First-principles data

compound  symmetry  system  theory  calculated bandgap energy [eV]  lab value
B1 common salt  -  -  GW (G0W0 from PBE)  8.06  band gap 8.97 eV
zinc-blende AlAs  F-43m  -2.4% biaxial strain in the (110) plane, other dimensions held  HSE06@PBE  1.84  unstrained AlAs (zincblende, F-43m): band gap 2.15 eV (300 K, indirect)
wurtzite beryllium monoxide  -  under 12 GPa  GW (G0W0 from PBE)  10.99  BeO (P63mc) at ambient pressure: band gap 10.4 eV
RbLiS  P4/nmm, tetragonal  -  PBEsol0  4.62  -
scheelite strontium tungsten oxide  I41/a, tetragonal  -  HSE06@PBE  6.21  -
zinc aluminate spinel  -  +1.6% strain applied along the [001] axis  HSE06@PBE  5.90  -
rock-salt indium mononitride  Fm-3m, cubic  -  r²SCAN  0.52  InN (phase not stated): band gap 0.7 eV (approximate, revised value)
NbRe  Cmme, orthorhombic  -  optB88-vdW  0.00  NbRe (phase not stated): band gap 0 eV (a metal, no gap)
Mo2RuCu  P4mm, tetragonal  cell parameters taken from Ti2RuCu  GGA-PBE  0.00  -
cubic cesium cadmium tribromide  -  -  GGA-PBE  0.79  CsCdBr3 (P63/mmc): optical gap 4.1 eV (experimental value quoted from earlier work)
B1 titanium(IV) carbide  -  -1.2% (001) biaxial strain  rev-vdW-DF2  0.00  -
ScInN2  P3m1, trigonal  -  GW (G0W0 from PBE)  1.87  -
TiRuAgGa  I-4m2, tetragonal  cell parameters taken from TiRuAgAl  RPBE  0.00  -
Na2Zn  I4/mcm  -  optB88-vdW  0.00  -
InB3N4  P-43m  +1.5% biaxial strain in the (001) plane  HSE06@PBE  4.39  -
PtPb  P63/mmc  -  DFT-LDA  0.00  -